When Cs2Ag3I7 [Pm] is calculated with an independent-particle absorption spectrum (r²SCAN+rVV10, shifted to HSE06's gap), the birefringence Δn at 589 nm is 1.537, the refractive index at 589 nm is 2.67 and the calculated energy of the absorption threshold above the fundamental gap is 0.41 eV.

We ran an independent-particle absorption spectrum (r²SCAN, shifted to HSE06's gap) on Hg2Mo2O7 [P-1] and found that its birefringence Δn at 589 nm is 0.527, its refractive index at 589 nm is 2.53 and its calculated energy of the absorption threshold above the fundamental gap is 0.23 eV.

When CsBrCl4 [I4/mcm] is calculated with an independent-particle absorption spectrum (r²SCAN+rVV10, shifted to HSE06's gap), the birefringence Δn at 589 nm is 0.326, the refractive index at 589 nm is 2.08 and the calculated energy of the absorption threshold above the fundamental gap is 0.22 eV.

We ran r²SCAN+D4 on antimony sulfoiodide [C2/m] (gap: own, wavelength: 589, thickness: 500) and found that its birefringence Δn at 589 nm is 1.386.

We ran an independent-particle absorption spectrum (r²SCAN+rVV10, shifted to HSE06's gap) on Cs2TeI2Cl4 [I4/mmm] and found that its birefringence Δn at 589 nm is 0.992, its refractive index at 589 nm is 2.59 and its calculated energy of the absorption threshold above the fundamental gap is 0.25 eV.

We ran an independent-particle absorption spectrum (r²SCAN+rVV10, shifted to HSE06's gap) on Mg2P2Se6 [R-3] and found that its birefringence Δn at 589 nm is 0.414, its refractive index at 589 nm is 2.68 and its calculated energy of the absorption threshold above the fundamental gap is 0.42 eV.

When Ca3AsCl3 [I4132] is calculated with an independent-particle absorption spectrum (r²SCAN, shifted to HSE06's gap), the birefringence Δn at 589 nm is 0.000.

When YOBr2 [C2/m] is calculated with an independent-particle absorption spectrum (r²SCAN+rVV10, shifted to HSE06's gap), the birefringence Δn at 589 nm is 0.424, the refractive index at 589 nm is 2.05 and the calculated energy of the absorption threshold above the fundamental gap is 0.30 eV.

When potassium dimolybdate [P-1] is calculated with an independent-particle absorption spectrum (r²SCAN, shifted to HSE06's gap), the birefringence Δn at 589 nm is 0.130, the refractive index at 589 nm is 1.97 and the calculated energy of the absorption threshold above the fundamental gap is 0.01 eV.

We ran an independent-particle absorption spectrum (r²SCAN, shifted to HSE06's gap) on TiNbSbO6 [P-1] and found that its birefringence Δn at 589 nm is 0.125, its refractive index at 589 nm is 2.45 and its calculated energy of the absorption threshold above the fundamental gap is 0.03 eV.

We ran an independent-particle absorption spectrum (r²SCAN+rVV10, shifted to HSE06's gap) on GaO [Pnnm] and found that its birefringence Δn at 589 nm is 0.240, its refractive index at 589 nm is 2.06 and its calculated energy of the absorption threshold above the fundamental gap is 0.06 eV.

We ran an independent-particle absorption spectrum (r²SCAN+rVV10, shifted to HSE06's gap) on MgGa2Se4 [P-3m1] and found that its birefringence Δn at 589 nm is 0.195, its refractive index at 589 nm is 2.72 and its calculated energy of the absorption threshold above the fundamental gap is 0.96 eV. Measurements on MgGa2Se4 (I-4) find a size of the birefringence of 0.048 (at 546 nm, polarizing microscope with Berek compensator).

We ran an independent-particle absorption spectrum (r²SCAN, shifted to HSE06's gap) on LiMg2TcN4 [Pc] and found that its birefringence Δn at 589 nm is 0.058, its refractive index at 589 nm is 2.59 and its calculated energy of the absorption threshold above the fundamental gap is 0.11 eV.

We ran an independent-particle absorption spectrum (r²SCAN+rVV10, shifted to HSE06's gap) on Sr3InRhO6 [R-3c] and found that its birefringence Δn at 589 nm is 0.156, its refractive index at 589 nm is 2.13 and its calculated energy of the absorption threshold above the fundamental gap is 0.66 eV.

When BaHfN2 [P4/nmm] is calculated with an independent-particle absorption spectrum (r²SCAN, shifted to HSE06's gap), the birefringence Δn at 589 nm is 0.066, the refractive index at 589 nm is 2.69 and the calculated energy of the absorption threshold above the fundamental gap is 0.04 eV.

We ran an independent-particle absorption spectrum (r²SCAN, shifted to HSE06's gap) on Hg2Ge2O5 [C2] and found that its birefringence Δn at 589 nm is 0.406, its refractive index at 589 nm is 2.03 and its calculated energy of the absorption threshold above the fundamental gap is 0.28 eV.